Relaxed structures from a DFT study of Ir on Si's site in Si3N4 (P63/m)

They can include metastable forms, forms that only their symmetry keeps from distorting, and reference structures, such as a clean host or a free molecule. Many lattices were held, and may come from another functional.

A supercell with the defect (1 Ir, 48 N and 35 Si atoms, charge +1), relaxed in r2SCAN:
84
Lattice="3.8027 -6.5864 5.8111 -7.6053 0 5.8111 -3.8027 -6.5864 -5.8111" pbc="T T T"
N -2.768 -8.783 -2.179
N -2.4 -4.577 -2.163
N -6.246 -6.413 -2.148
Si -3.997 -3.95 -2.108
N -1.039 -11.154 -0.901
Si -3.578 -9.302 -0.744
N -5.136 -8.547 -0.708
N -9.027 -6.788 -0.729
N -1.47 -6.76 -0.744
Si -6.238 -5.447 -0.71
Si -1.58 -5.025 -0.719
N -4.824 -4.441 -0.683
N -1.379 -1.97 -0.734
Ir -0.407 -10.324 0.726
N -2.645 -8.906 0.726
N -7.597 -8.777 0.73
N 0.023 -8.54 0.722
Si -6.004 -8.107 0.73
Si -8.984 -7.733 0.724
Si -1.454 -7.617 0.727
N -6.208 -6.39 0.739
N -2.42 -4.595 0.736
N -3.805 -2.207 0.722
Si -2.212 -1.536 0.727
Si -4.018 -3.92 0.751
Si -2.489 -12.082 2.201
Si -5.406 -11.671 2.158
N -3.819 -10.999 2.163
Si -3.581 -9.303 2.194
N -5.14 -8.545 2.171
N -9.025 -6.787 2.182
N -1.48 -6.765 2.2
Si -6.232 -5.436 2.181
Si 1.38 -5.414 2.175
Si -9.208 -5.06 2.192
Si -1.596 -5.03 2.195
N -7.612 -4.395 2.178
N -4.828 -4.418 2.19
N 0.001 -4.383 2.182
Si -7.379 -2.684 2.183
Si 0.217 -2.667 2.173
N -1.369 -1.967 2.184
N -1.031 -11.173 2.347
N -6.208 -11.189 3.605
Si -7.788 -10.517 3.562
N -2.77 -8.799 3.631
N -0.017 -8.812 3.599
Si -5.999 -8.101 3.626
Si 1.582 -8.13 3.62
Si -1.391 -7.755 3.635
Si -8.989 -7.742 3.625
N -6.209 -6.383 3.634
N 1.344 -6.414 3.595
N -2.431 -4.594 3.639
Si -4.018 -3.905 3.628
N -6.578 -2.178 3.63
N -3.797 -2.197 3.637
Si -2.201 -1.539 3.646
Si -5.178 -1.155 3.632
N -7.599 -8.79 3.653
Si -5.408 -11.654 5.066
N -3.812 -10.986 5.087
Si -3.578 -9.28 5.087
N -5.15 -8.54 5.075
N -1.419 -6.805 5.08
Si 1.311 -5.491 5.058
Si -6.216 -5.408 5.068
Si -1.617 -5.081 5.082
N -7.595 -4.378 5.09
N -4.821 -4.398 5.069
N -0.024 -4.413 5.085
Si -7.39 -2.659 5.082
N -6.237 -11.183 6.534
N -2.78 -8.775 6.537
Si -5.895 -8.026 6.53
Si -1.381 -7.754 6.536
N 1.379 -6.4 6.533
N -6.16 -6.338 6.525
N -2.441 -4.625 6.528
Si -4.015 -3.905 6.511
N -6.583 -2.167 6.535
N -5.157 -8.546 7.986
N -1.409 -6.802 7.983
N -4.82 -4.409 7.953

A supercell with the defect (1 Ir, 120 N and 89 Si atoms, charge +1), relaxed in r2SCAN:
210
Lattice="0 -13.1728 0 -11.408 -6.5864 0 0 0 -14.5277" pbc="T T T"
N -10.042 -17.765 -13.802
N -6.59 -15.355 -13.802
N -3.811 -15.371 -13.802
N -11.386 -15.114 -13.802
Si -9.7 -14.599 -13.802
Si -5.19 -14.332 -13.802
N -2.429 -12.979 -13.802
N -9.958 -12.908 -13.802
N -6.256 -11.209 -13.802
Si -7.827 -10.481 -13.802
Ir -0.408 -10.313 -13.802
N -2.647 -8.903 -13.802
N -7.599 -8.768 -13.802
N -10.389 -8.75 -13.802
Si -6.006 -8.098 -13.802
Si -8.986 -7.729 -13.802
Si -1.457 -7.61 -13.802
N -6.202 -6.378 -13.802
N -2.431 -4.596 -13.802
Si -4.027 -3.911 -13.802
Si -2.218 -1.531 -13.802
N -7.615 -17.565 -12.352
N -3.835 -10.995 -12.356
N -5.139 -8.538 -12.363
Si -9.209 -18.234 -12.332
Si -7.385 -15.854 -12.344
N -8.963 -15.121 -12.346
N -5.225 -13.384 -12.349
Si -2.497 -12.074 -12.323
Si -10.024 -11.984 -12.334
Si -5.43 -11.666 -12.349
N -8.627 -10.971 -12.341
Si -3.585 -9.299 -12.331
Si -11.196 -9.242 -12.347
N -9.023 -6.783 -12.347
N -1.479 -6.758 -12.327
Si -6.23 -5.432 -12.348
Si -1.602 -5.021 -12.337
N -4.827 -4.416 -12.349
N -0.004 -4.375 -12.348
N -1.38 -1.966 -12.346
N -1.039 -11.157 -12.18
N -10.006 -17.774 -10.869
N -6.586 -15.356 -10.894
Si -9.819 -14.688 -10.895
Si -5.188 -14.332 -10.892
N -10.013 -12.964 -10.902
N -2.448 -12.999 -10.869
N -6.239 -11.204 -10.893
Si -7.815 -10.486 -10.888
N -10.385 -8.756 -10.894
N -7.591 -8.772 -10.905
N -2.775 -8.789 -10.894
N -0.008 -8.799 -10.93
Si -5.998 -8.1 -10.899
Si -8.981 -7.737 -10.894
Si -1.392 -7.747 -10.888
N -6.192 -6.38 -10.898
N -2.43 -4.595 -10.884
Si -4.025 -3.916 -10.891
N -3.814 -2.205 -10.899
Si -2.221 -1.544 -10.885
Si -0.185 -10.53 -10.824
Si -9.177 -18.246 -9.425
Si -7.394 -15.85 -9.44
N -8.983 -15.144 -9.448
N -5.22 -13.383 -9.443
Si -10.027 -12.017 -9.44
Si -2.431 -12.031 -9.427
Si -5.399 -11.66 -9.441
N -8.626 -10.996 -9.443
N -3.805 -10.984 -9.444
N -1.017 -11.021 -9.404
Si -11.195 -9.262 -9.441
Si -3.592 -9.271 -9.435
N -5.169 -8.556 -9.447
N -9.007 -6.795 -9.439
N -1.412 -6.797 -9.445
Si -6.217 -5.437 -9.439
Si -1.592 -5.066 -9.439
N -7.594 -4.394 -9.438
N -4.819 -4.42 -9.44
N 0 -4.393 -9.446
N -1.374 -1.978 -9.44
N -10.023 -17.791 -7.983
N -11.406 -15.376 -7.997
N -6.589 -15.35 -7.99
Si -9.814 -14.695 -7.99
Si -5.185 -14.333 -7.989
N -9.998 -12.971 -7.992
N -2.401 -12.979 -7.983
N -6.23 -11.207 -7.99
Si -7.814 -10.503 -7.989
Si -0.201 -10.508 -7.972
N -10.387 -8.765 -7.99
N -7.601 -8.789 -7.993
N -2.781 -8.769 -7.99
Si -6.011 -8.111 -7.991
Si -8.983 -7.749 -7.989
Si -1.38 -7.748 -7.989
N -6.192 -6.388 -7.99
N -2.427 -4.624 -7.988
Si -4.011 -3.918 -7.988
N -3.804 -2.202 -7.992
Si -2.213 -1.529 -7.987
Si -9.185 -18.248 -6.538
Si -7.394 -15.853 -6.538
N -8.98 -15.147 -6.538
N -5.213 -13.383 -6.538
Si -10.025 -12.021 -6.538
Si -2.424 -12.027 -6.538
Si -5.394 -11.66 -6.538
N -11.406 -10.983 -6.538
N -8.623 -11.003 -6.538
N -3.801 -10.983 -6.538
N -1.018 -11.009 -6.538
Si -11.196 -9.266 -6.538
Si -3.592 -9.267 -6.538
N -5.175 -8.563 -6.538
N -9.008 -6.799 -6.538
N -1.405 -6.799 -6.538
Si -6.218 -5.438 -6.538
Si -1.589 -5.073 -6.538
N -7.598 -4.397 -6.538
N -4.818 -4.418 -6.538
N -1.374 -1.98 -6.538
N -10.023 -17.791 -5.093
N -11.406 -15.376 -5.079
N -6.589 -15.35 -5.086
Si -9.814 -14.695 -5.087
Si -5.185 -14.333 -5.087
N -9.998 -12.971 -5.084
N -2.401 -12.979 -5.093
N -6.23 -11.207 -5.086
Si -7.814 -10.503 -5.088
Si -0.201 -10.508 -5.105
N -10.387 -8.765 -5.086
N -7.601 -8.789 -5.083
N -2.781 -8.769 -5.087
Si -6.011 -8.111 -5.086
Si -8.983 -7.749 -5.088
Si -1.38 -7.748 -5.088
N -6.192 -6.388 -5.086
N -2.427 -4.624 -5.088
Si -4.011 -3.918 -5.088
N -3.804 -2.202 -5.084
Si -2.213 -1.529 -5.089
Si -9.177 -18.246 -3.651
N -1.017 -11.021 -3.672
Si -7.394 -15.85 -3.636
N -8.983 -15.144 -3.628
N -5.22 -13.383 -3.634
Si -10.027 -12.017 -3.637
Si -2.431 -12.031 -3.649
Si -5.399 -11.66 -3.635
N -8.626 -10.996 -3.633
N -3.805 -10.984 -3.632
Si -11.195 -9.262 -3.635
Si -3.592 -9.271 -3.641
N -5.169 -8.556 -3.63
N -9.007 -6.795 -3.637
N -1.412 -6.797 -3.631
Si -6.217 -5.437 -3.637
Si -1.592 -5.066 -3.637
N -7.594 -4.394 -3.638
N -4.818 -4.42 -3.637
N 0 -4.393 -3.631
N -1.374 -1.978 -3.637
Si -0.185 -10.53 -2.252
N -10.006 -17.774 -2.207
N -6.586 -15.356 -2.182
Si -9.819 -14.688 -2.182
Si -5.188 -14.332 -2.184
N -10.013 -12.964 -2.175
N -2.448 -12.999 -2.208
N -6.238 -11.204 -2.183
Si -7.815 -10.486 -2.188
N -10.385 -8.756 -2.183
N -7.591 -8.772 -2.171
N -2.775 -8.789 -2.182
Si -5.998 -8.1 -2.177
Si -8.981 -7.737 -2.183
Si -1.392 -7.747 -2.188
N -6.192 -6.38 -2.178
N -2.43 -4.594 -2.192
Si -4.025 -3.916 -2.185
N -3.814 -2.205 -2.177
Si -2.221 -1.544 -2.192
N -0.008 -8.799 -2.146
N -1.039 -11.157 -0.896
Si -2.497 -12.074 -0.753
Si -9.209 -18.234 -0.745
N -7.615 -17.565 -0.724
Si -7.385 -15.854 -0.732
N -8.963 -15.121 -0.73
N -5.225 -13.384 -0.727
Si -10.024 -11.984 -0.742
Si -5.43 -11.665 -0.727
N -8.627 -10.971 -0.735
N -3.835 -10.995 -0.72
Si -3.585 -9.299 -0.746
Si -11.196 -9.242 -0.729
N -5.139 -8.538 -0.714
N -9.023 -6.783 -0.729
N -1.479 -6.758 -0.749
Si -6.23 -5.432 -0.728
Si -1.602 -5.02 -0.74
N -4.827 -4.416 -0.728
N -0.004 -4.375 -0.728
N -1.38 -1.966 -0.73

A supercell with the defect (1 Ir, 48 N and 35 Si atoms, charge +1), relaxed in HSE06:
84
Lattice="3.7991 -6.5802 5.8041 -7.5982 0 5.8041 -3.7991 -6.5802 -5.8041" pbc="T T T"
N -2.764 -8.775 -2.178
N -2.403 -4.574 -2.161
N -6.239 -6.41 -2.145
Si -3.998 -3.945 -2.103
N -1.043 -11.134 -0.899
Si -3.572 -9.297 -0.745
N -5.128 -8.541 -0.707
N -9.021 -6.78 -0.728
N -1.469 -6.755 -0.743
Si -6.238 -5.444 -0.709
Si -1.582 -5.021 -0.719
N -4.825 -4.436 -0.682
N -1.378 -1.971 -0.733
Ir -0.424 -10.317 0.725
N -2.629 -8.913 0.724
N -7.591 -8.77 0.728
N 0.02 -8.549 0.72
Si -5.999 -8.103 0.728
Si -8.976 -7.726 0.723
Si -1.449 -7.612 0.725
N -6.204 -6.387 0.738
N -2.422 -4.593 0.735
Si -4.019 -3.916 0.75
N -3.802 -2.206 0.721
Si -2.21 -1.538 0.726
Si -2.489 -12.073 2.2
Si -5.404 -11.659 2.156
N -3.818 -10.991 2.161
Si -3.575 -9.298 2.191
N -5.132 -8.539 2.166
N -9.02 -6.778 2.177
N -1.478 -6.76 2.196
Si -6.232 -5.433 2.178
Si 1.375 -5.414 2.171
Si -9.208 -5.052 2.185
Si -1.598 -5.025 2.191
N -7.611 -4.392 2.173
N -4.829 -4.415 2.187
N -0.001 -4.382 2.179
Si -7.372 -2.684 2.18
Si 0.217 -2.668 2.169
N -1.368 -1.969 2.182
N -1.036 -11.152 2.341
N -6.207 -11.179 3.6
Si -7.785 -10.506 3.554
N -7.592 -8.781 3.644
N -2.767 -8.791 3.626
N -0.017 -8.803 3.596
Si -5.993 -8.096 3.619
Si 1.58 -8.126 3.617
Si -8.98 -7.733 3.618
Si -1.389 -7.747 3.63
N -6.205 -6.38 3.629
N 1.345 -6.411 3.591
N -2.433 -4.591 3.634
Si -4.019 -3.902 3.623
N -6.571 -2.177 3.625
N -3.794 -2.196 3.634
Si -2.199 -1.541 3.642
Si -5.172 -1.153 3.629
Si -5.411 -11.64 5.064
N -3.814 -10.977 5.082
Si -3.575 -9.274 5.08
N -5.146 -8.535 5.067
N -1.418 -6.798 5.074
Si 1.306 -5.489 5.05
Si -6.214 -5.407 5.062
Si -1.619 -5.075 5.075
N -7.59 -4.376 5.083
N -4.821 -4.397 5.062
N -0.026 -4.411 5.078
Si -7.381 -2.66 5.076
N -6.25 -11.169 6.525
N -2.778 -8.766 6.529
Si -5.891 -8.025 6.522
Si -1.379 -7.746 6.528
N 1.38 -6.395 6.525
N -6.161 -6.339 6.516
N -2.442 -4.62 6.52
Si -4.016 -3.902 6.502
N -6.576 -2.167 6.527
N -4.82 -4.407 7.942
N -5.153 -8.541 7.977
N -1.408 -6.795 7.974

A supercell with the defect (1 Ir, 48 N and 35 Si atoms, charge +1), relaxed in PBEsol:
84
Lattice="3.8129 -6.6042 5.8211 -7.6259 0 5.8211 -3.8129 -6.6042 -5.8211" pbc="T T T"
N -2.76 -8.81 -2.185
N -6.269 -6.444 -2.153
N -2.414 -4.576 -2.167
Si -4.023 -3.962 -2.116
N -1.052 -11.192 -0.899
Si -3.57 -9.336 -0.748
N -5.133 -8.575 -0.707
N -9.056 -6.791 -0.728
N -1.478 -6.769 -0.747
Si -6.27 -5.471 -0.712
Si -1.592 -5.027 -0.721
N -4.853 -4.457 -0.687
N -1.375 -1.988 -0.735
Ir -0.455 -10.339 0.727
N -2.608 -8.964 0.726
N -7.618 -8.8 0.731
N 0.027 -8.569 0.72
Si -6.015 -8.141 0.73
Si -9.002 -7.743 0.725
Si -1.443 -7.63 0.726
N -6.234 -6.419 0.739
N -2.437 -4.601 0.737
N -3.817 -2.216 0.723
Si -2.215 -1.556 0.729
Si -4.046 -3.931 0.75
Si -2.506 -12.127 2.202
Si -5.428 -11.692 2.162
N -3.832 -11.032 2.164
Si -3.574 -9.337 2.198
N -5.137 -8.572 2.17
N -9.055 -6.79 2.182
N -1.488 -6.775 2.204
Si -6.265 -5.46 2.184
Si 1.375 -5.442 2.18
Si -9.252 -5.055 2.187
Si -1.608 -5.032 2.198
N -7.642 -4.407 2.178
N -4.859 -4.433 2.194
N -0.001 -4.399 2.185
Si -7.387 -2.696 2.187
Si 0.23 -2.681 2.176
N -1.365 -1.984 2.189
N -1.042 -11.214 2.344
N -6.231 -11.205 3.611
Si -7.822 -10.544 3.572
N -2.763 -8.828 3.637
N -0.018 -8.838 3.602
Si 1.59 -8.169 3.628
Si -6.009 -8.136 3.628
Si -9.005 -7.751 3.627
Si -1.386 -7.768 3.641
N -6.235 -6.412 3.639
N 1.34 -6.446 3.603
N -2.448 -4.597 3.645
Si -4.046 -3.913 3.634
N -6.582 -2.185 3.637
N -3.807 -2.202 3.647
Si -5.184 -1.146 3.641
N -7.619 -8.812 3.656
Si -2.2 -1.557 3.654
Si -5.44 -11.667 5.083
N -3.83 -11.017 5.098
Si -3.576 -9.31 5.095
N -5.154 -8.569 5.079
N -1.422 -6.814 5.089
Si 1.303 -5.518 5.069
Si -6.242 -5.435 5.076
Si -1.631 -5.085 5.09
N -7.617 -4.392 5.099
N -4.848 -4.414 5.078
N -0.029 -4.429 5.094
Si -7.397 -2.672 5.091
N -6.29 -11.183 6.545
N -2.777 -8.798 6.548
Si -5.904 -8.065 6.541
Si -1.377 -7.766 6.548
N -6.183 -6.37 6.537
N 1.374 -6.433 6.544
N -2.458 -4.628 6.539
Si -4.041 -3.913 6.524
N -6.588 -2.175 6.546
N -5.162 -8.577 8.002
N -1.411 -6.81 7.998
N -4.847 -4.425 7.969
